Simulation summary

[HISS] titanite-type CaGe2O5 (C2/c): theoretical largest energy gap near the Fermi level = 5.734 eV, theoretical gap between the highest occupied and lowest unoccupied levels = 5.734 eV
[HSE06 hybrid DFT] trigonal H6K2Si: theoretical largest energy gap near the Fermi level = 2.749 eV, theoretical gap between the highest occupied and lowest unoccupied levels = 2.749 eV
[r2SCAN meta-GGA] Sr2AlNbO6 (Fm-3m), Hf substituting for Nb, 1 in 4: theoretical largest energy gap near the Fermi level = 3.451 eV, theoretical gap between the highest occupied and lowest unoccupied levels = 0.000 eV
[EV93] In2P2Ra (P6_3/mmc), neutral Va_In center, 30-site supercell: theoretical largest energy gap near the Fermi level = 0.390 eV, theoretical gap between the highest occupied and lowest unoccupied levels = 0.000 eV
[r2SCAN meta-GGA] Cd4STe5Zn2 (P1), Al_Zn center (site 1 of 2), 1/6 substitution: theoretical largest energy gap near the Fermi level = 1.039 eV, theoretical gap between the highest occupied and lowest unoccupied levels = 0.000 eV
[GW (G0W0 from r2SCAN)] hexagonal perovskite BaNiO3: theoretical largest energy gap near the Fermi level = 3.085 eV, theoretical gap between the highest occupied and lowest unoccupied levels = 3.085 eV
[PBE0-1/3] Cl2Sn (C2/m), neutral Cu_i center, 27-site supercell (remark: doubtful): theoretical largest energy gap near the Fermi level = 2.104 eV, theoretical gap between the highest occupied and lowest unoccupied levels = 2.104 eV; vs measured: undoped Cl2Sn (Pnma): band gap = 3.9 eV
[HSE06 hybrid DFT] O2Te (C2/c), vanadium-on-tellurium substitution, 1/8 substitution: theoretical largest energy gap near the Fermi level = 3.030 eV, theoretical gap between the highest occupied and lowest unoccupied levels = 3.030 eV, net μ_spin per cell = 1 μ_B, largest on-site spin moment = 0.982 μ_B; vs measured: undoped O2Te (α, P41212): optical gap = 3.75 eV
[HLE16] Cd2SeTe2Zn (I-4m2), neutral Va_Zn center, 30-site supercell: theoretical largest energy gap near the Fermi level = 1.732 eV, theoretical gap between the highest occupied and lowest unoccupied levels = 0.000 eV
[HSE06 hybrid DFT] As3Cd2CsMg2 (Pmmm), Hg_Cd center, 1/8 substitution: theoretical largest energy gap near the Fermi level = 1.306 eV, theoretical gap between the highest occupied and lowest unoccupied levels = 1.306 eV
[HSE06 hybrid DFT] AgAlTe2 (I-42d): theoretical largest energy gap near the Fermi level = 2.142 eV, theoretical gap between the highest occupied and lowest unoccupied levels = 2.142 eV; vs measured: band gap = 2.2 eV (chalcopyrite)
[r2SCAN meta-GGA] GeHgSe4Sr (Ama2), P_Se center (site 1 of 3), 1/16 substitution: theoretical largest energy gap near the Fermi level = 0.869 eV, theoretical gap between the highest occupied and lowest unoccupied levels = 0.213 eV; vs measured: undoped GeHgSe4Sr (Ama2): band gap = 2.42 eV (powder)
[TM] CoO2Rb5Te (P4/mmm): theoretical largest energy gap near the Fermi level = 0.588 eV, theoretical gap between the highest occupied and lowest unoccupied levels = 0.323 eV
[SCAN+rVV10] Al3InMg2O8 (C2/m), neutral Va_Mg center, 28-site supercell: theoretical largest energy gap near the Fermi level = 2.903 eV, theoretical gap between the highest occupied and lowest unoccupied levels = 0.503 eV
[DSH] Cs2F6Ti (Fm-3m), Sb_Ti center, 1/4 substitution: theoretical largest energy gap near the Fermi level = 5.993 eV, theoretical gap between the highest occupied and lowest unoccupied levels = 4.613 eV, net μ_spin per cell = 1 μ_B, largest on-site spin moment = 0.239 μ_B
[r2SCAN meta-GGA] chalcopyrite-type CuN2P, In_P center, 1/8 substitution: theoretical largest energy gap near the Fermi level = 1.960 eV, theoretical gap between the highest occupied and lowest unoccupied levels = 0.000 eV
[DD-r2SCANH] GeO8TiZr2 (C2/m), neutral Ge_Zr center, 36-site supercell: theoretical largest energy gap near the Fermi level = 3.879 eV, theoretical gap between the highest occupied and lowest unoccupied levels = 3.879 eV
[N12] rhombohedral BaO3Ti (R3m), Rb_Ba center, 1/9 substitution: theoretical largest energy gap near the Fermi level = 2.315 eV, theoretical gap between the highest occupied and lowest unoccupied levels = 0.000 eV; vs measured: undoped BaO3Ti (tetragonal, P4mm): band gap = 3.26 eV (298 K)
[CAM-B3LYP] I6KPb2Rb (R3), Se_I center (site 1 of 2), 1/18 substitution (remark: doubtful): theoretical largest energy gap near the Fermi level = 3.646 eV, net μ_spin per cell = 1 μ_B
[evGW@r2SCAN] orthorhombic CuGeO3 (Pmma), Bi substituting for Ge, 12.5% Bi (remark: not the ground state; doubtful): theoretical largest energy gap near the Fermi level = 2.075 eV; vs measured: undoped CuGeO3 (Pmma): optical gap = 3.5 eV (roughly, at an unstated temperature, from the absorption edge)
[r2SCAN+rVV10] AsBeHSr (P4/nmm), neutral Va_H center, 32-site supercell: theoretical largest energy gap near the Fermi level = 1.287 eV, theoretical gap between the highest occupied and lowest unoccupied levels = 0.000 eV
[r2SCAN+rVV10] In2SSe (P3m1): theoretical largest energy gap near the Fermi level = 0.909 eV, theoretical gap between the highest occupied and lowest unoccupied levels = 0.909 eV
[mBJ] rock-salt ORa, La_Ra center, 1/16 substitution (remark: doubtful: the moment doesn't fit the electron count, so bands are partly filled on this k-mesh): theoretical largest energy gap near the Fermi level = 3.074 eV, theoretical gap between the highest occupied and lowest unoccupied levels = 0.000 eV
[HSE06 hybrid DFT] ReTe2, neutral Te vacancy (site 1 of 4) in a sheet, 36-atom cell: theoretical largest energy gap near the Fermi level = 0.863 eV, theoretical gap between the highest occupied and lowest unoccupied levels = 0.863 eV
[r2SCAN0] GeSi5 (C2), neutral Si_Ge center, 48-site supercell: theoretical largest energy gap near the Fermi level = 1.902 eV, theoretical gap between the highest occupied and lowest unoccupied levels = 1.902 eV
[GW (G0W0 from HSE06)] CrInO6Sr3 (R-3c) (remark: not the ground state): theoretical largest energy gap near the Fermi level = 3.784 eV, theoretical gap between the highest occupied and lowest unoccupied levels = 3.784 eV
[GW (G0W0 from r2SCAN)] Cd3Se4Zn (P-43m), neutral Va_Se center, 32-site supercell: theoretical largest energy gap near the Fermi level = 2.295 eV, theoretical gap between the highest occupied and lowest unoccupied levels = 2.295 eV
[DFT (PBEsol)] Hf3S10Ti2, P_S center (site 3 of 5) in a sheet, 1/20 substitution: theoretical largest energy gap near the Fermi level = 0.320 eV, theoretical gap between the highest occupied and lowest unoccupied levels = 0.000 eV
[HSE06 hybrid DFT] B2S4Sr (Cc): theoretical largest energy gap near the Fermi level = 3.658 eV, theoretical gap between the highest occupied and lowest unoccupied levels = 3.658 eV
[DFT (PBEsol)] B2Ca2O7Si (P-42_1m), Sr_Ca center, 1/8 substitution: theoretical largest energy gap near the Fermi level = 5.675 eV, theoretical gap between the highest occupied and lowest unoccupied levels = 5.675 eV
[DD-RSH-CAM] Cu2B2SSe3 (C2), P substituting for S, 1 in 4: theoretical largest energy gap near the Fermi level = 1.517 eV, net μ_spin per cell = 1 μ_B, largest on-site spin moment = 0.167 μ_B
[r2SCAN+D3(BJ)] Sb3O4Cl (P2/c), neutral H interstitial, 32-atom cell (remark: doubtful: a missing or small moment may come from starting with too little spin, or none): theoretical largest energy gap near the Fermi level = 1.952 eV, theoretical gap between the highest occupied and lowest unoccupied levels = 0.000 eV